{"formula": "rhombohedral NaTlMg2F6", "sg": "#146", "xc": "r2SCAN", "ε_s": 13.3}
{"formula": "monoclinic Rb2H2TeSe", "sg": "#12", "xc": "DD-RSH-CAM with spin-orbit coupling", "calculated excess of the smallest direct bandgap over the fundamental bandgap at the DD-RSH-CAM level [eV]": 0.00}
{"formula": "tetragonal Rb3PdC2F", "sg": "#123", "xc": "r2SCAN+rVV10", "calculated Kane energy E_P of the lowest direct interband transition [eV]": 0.00}
{"formula": "triclinic KCdGeAs2", "sg": "#2", "expt.": "volume = 26.13 Å³/atom (173 K, diffraction)", "xc": "r2SCAN+rVV10", "atomic volume [Å3/atom]": 25.9}
{"formula": "orthorhombic KAc5Te6S6", "sg": "#25", "xc": "r2SCAN+rVV10", "calculated electronic band gap [eV]": 0.00}
{"formula": "NiPtS2", "sg": "Pmmm", "xc": "HSE06", "calculated electronic band gap [eV]": 1.01}
{"formula": "tetragonal CuAlGeS4", "sg": "#82", "xc": "HSE06", "calculated E_g^dir [eV]": 2.89}
{"formula": "hexagonal BiB3S6", "sg": "#188", "xc": "HSE06", "calculated E_g^dir [eV]": 2.46, "calculated E_g (with SOC) [eV]": 1.92}
{"formula": "tetragonal Tl4SrS3", "sg": "#140", "xc": "r2SCAN+rVV10", "atomic volume [Å3/atom]": 26.5}
{"formula": "LaN3", "sg": "Fmmm", "xc": "PBE", "atomic volume [Å3/atom]": 18.6}
{"formula": "Tl2Se3Cl2", "sg": "C2", "xc": "r2SCAN+rVV10", "lowest optical phonon frequency ω_opt(Γ) [1/cm]": 25, "highest zone-centre vibrational frequency including the LO shift [1/cm]": 256}
{"formula": "cubic CuBe", "sg": "#221", "xc": "r2SCAN+rVV10", "density ρ [g/cm^3]": 6.35, "energy above the convex hull of competing phases [meV per atom]": -1, "cohesion energy [eV atom⁻¹]": 4.12, "electronic DOS g(E_F) [per eV per atom]": 0.23}
{"formula": "alpha-HfNBr", "xc": "HSE06+D3", "calculated electronic band gap [eV]": 3.26}
{"formula": "trigonal La2Th", "sg": "#164", "xc": "a calculation of the electrons' pair interaction (RPA screening on LDA's bands, with Morel-Anderson retardation)", "effective Coulomb repulsion μ* at a phonon energy scale of 25 meV": 0.14}
{"formula": "tetragonal TiH2", "xc": "anisotropic Eliashberg theory in PBEsol", "T_c (aniso. Eliashberg) [K]": 0.0}
{"formula": "trigonal Cs2Sb2B2O7", "sg": "#164", "xc": "HSE06", "calculated E_g^dir [eV]": 4.40}